First-principles data

We ran DFT-PBE on zinc-blende AlP and found that its bulk modulus is 83 GPa. Experiment gives AlP (F-43m) a bulk modulus of 95 GPa.
When Hf2Ti3N5 (space group R-3m) (+1% uniaxial strain along [11-20]) is calculated with DFT-PBE, the calculated band gap is 0.0 eV.
When an ultrathin sheet of InCl3 (on the lattice of InBr3) is calculated with HSE06@PBE, the calculated smallest direct gap is 4.894 eV.
When SrCaO2 (space group P4/mmm, tetragonal) is calculated with DFT (LDA), the calculated smallest direct gap is 3.098 eV.
We ran DFT-PBEsol on AlBN2 (space group R3m) (at 5 GPa) and found that its static permittivity is 10.
We ran optB88-vdW on Pb2RuNbO6 (space group P4/mmm) (at 1.5 GPa) and found that its density of states within about 0.2 eV of the Fermi level is 0.346 states/eV per atom, its spin polarisation near the Fermi level is -3.45 % and its largest spin moment on one atom is 0.307 μB.
When NaZn2BO3F2 (space group R-3c, rhombohedral) (at 5 GPa) is calculated with DFT-PBEsol, the enthalpy relative to the R32 structure is 0.020 meV/atom.
When KCuO (space group C2/c, monoclinic) (at 2.5 GPa) is calculated with DFT-PBEsol, the volume is 18 Å³/atom. Measurements on KCuO (I-4m2) at ambient pressure find a volume of 19.82 Å³/atom (diffraction).
When Zr3HfO8 (space group P-4m2, tetragonal) (+2.25% biaxial strain in the (001) plane, other dimensions held) is calculated with MACE-MPA-0 (machine-learned potential), the energy relative to the unstrained cell is 19.24 meV/atom and the mean in-plane stress, positive in tension is 11.28 GPa.
We ran MACE-MPA-0 (machine-learned potential) on TaTi3Si2Ge2 (space group Pmmm, orthorhombic) (+4.5% uniaxial strain along [010], other dimensions held) and found that its energy relative to the unstrained cell is 17.26 meV/atom and its uniaxial stress, positive in tension is 7.843 GPa.
We ran PET-MAD-S 1.6 (machine-learned potential) on Ca2MgF6 (space group P-3m1, trigonal) (remark: without LO-TO splitting) and found that its top optical phonon is 472 cm-1.
We ran GFN1-xTB (tight binding) on W3MoS8 (space group Imm2, orthorhombic) (+1.5% shear strain between [100] and [010]) and found that its hole mass (harmonic mean over directions) is 1.014 m_e.